niobium (Nb) by GGA-PBE → isotropic shear modulus 27.7 GPa, Young's modulus of a randomly oriented polycrystal 78.8 GPa, effective isotropic Poisson ratio 0.423, elastic modulus C11 246 GPa, elastic modulus C12 134 GPa, elastic modulus C13 134 GPa; vs measured: shear modulus = 37.7 GPa, Young's modulus = 105 GPa (bcc, 298 K), Poisson's ratio = 0.397 (293 K, isotropic aggregate), C11 = 253 GPa (bcc), C12 = 135 GPa (bcc)
CsCl-type TmZn by AM05 → isotropic shear modulus 36.9 GPa, Young's modulus of a randomly oriented polycrystal 94.4 GPa, effective isotropic Poisson ratio 0.278, elastic modulus C11 100 GPa, elastic modulus C12 56.4 GPa, elastic modulus C13 56.4 GPa; vs measured: shear modulus = 38.1 GPa (single crystal, 300 K, Hill average of measured single-crystal elastic constants), Young's modulus = 97 GPa (single crystal, 300 K, Hill average of measured single-crystal elastic constants), Poisson's ratio = 0.27 (single crystal, 300 K, Hill average of measured single-crystal elastic constants), C11 = 103.03 GPa (300 K), C12 = 55.23 GPa (300 K)